Simulation summary

Ni3AgIn4 (Im-3m); WC; average volume per atom: 16.0 Å³/atom
Rb2SeI6 (Fm-3m); vdW-DF-C09; average volume per atom: 39.3 Å³/atom
BaSc2SnO6 (P4/mmm); DFT (PBEsol); average volume per atom: 13.5 Å³/atom
Hf3Zr2N4 (C2/m), +1.2% equibiaxial strain in (001); MACE-MPA-0 (machine-learned potential); average volume per atom: 13.4 Å³/atom
PbZnBiH (P3m1); PET-OMat-S (machine-learned potential); average volume per atom: 22.7 Å³/atom
In4Al3P2As5 (R3m); DFT (PBEsol); average volume per atom: 25.1 Å³/atom
PtCo4Al5 (P4/m); r2SCAN meta-GGA (remark: doubtful); average volume per atom: 12.0 Å³/atom
LiAgAlInS4 (I-4); r2SCAN meta-GGA; average volume per atom: 22.0 Å³/atom
NaC9H7O7 (P-1), under uniaxial strain of -1% in the [001] direction; PET-OMAD-S (machine-learned potential); average volume per atom: 10.2 Å³/atom [expt.: unstrained NaC9H7O7 (P-1): volume = 10.08 Å³/atom (296 K, diffraction)]
VNb2CN2 (P-3m1); DFT (PBEsol); average volume per atom: 10.0 Å³/atom
Cd5MgSe4Te2 (P3m1), +0.8% uniaxial strain along [11-20]; r2SCAN meta-GGA; average volume per atom: 30.6 Å³/atom
CdGa7 (Fm-3m); r2SCAN meta-GGA; average volume per atom: 18.5 Å³/atom
Sn2TiO4 (P4_2/mbc), under uniaxial strain of +3% in the [110] direction; DFT (PBEsol); average volume per atom: 15.5 Å³/atom
Co5Al (P4/mmm); HSE06 hybrid DFT (remark: doubtful); average volume per atom: 11.9 Å³/atom
CdPd5AlGa (I4mm); PET-OMat-S (machine-learned potential); average volume per atom: 15.5 Å³/atom
CrB-type YGe; DFT-LDA; average volume per atom: 21.4 Å³/atom
TiAlO3 (R3m); SevenNet-0+D3(BJ) (machine-learned potential); average volume per atom: 10.1 Å³/atom
C5FeO5 (C2/c), at 0.5 gigapascals; HSE06+D3; average volume per atom: 15.1 Å³/atom [expt.: C5FeO5 (C2/c) at ambient pressure: volume = 16.01 Å³/atom (diffraction)]
Sr2HfBiO6 (P2_1/c); DFT (PBEsol); average volume per atom: 14.4 Å³/atom
orthorhombic TiNiSi (Pnma), under uniaxial strain of +1% in the [100] direction; r2SCAN meta-GGA; average volume per atom: 13.0 Å³/atom [expt.: unstrained TiNiSi (Pnma): volume = 13.19 Å³/atom (diffraction)]
V2MoO8 (Cmm2); r2SCAN meta-GGA; average volume per atom: 13.0 Å³/atom [expt.: volume = 13.18 Å³/atom (diffraction)]
Ag9Li (P4/m); DFT (PBEsol); average volume per atom: 16.4 Å³/atom
ZnTe (F-43m); Stillinger-Weber (force field); average volume per atom: 28.4 Å³/atom [expt.: volume = 28.22 Å³/atom (diffraction)]
SnAu2SbBi2 (Cm), at 3 gigapascals; DFT (PBEsol); average volume per atom: 25.8 Å³/atom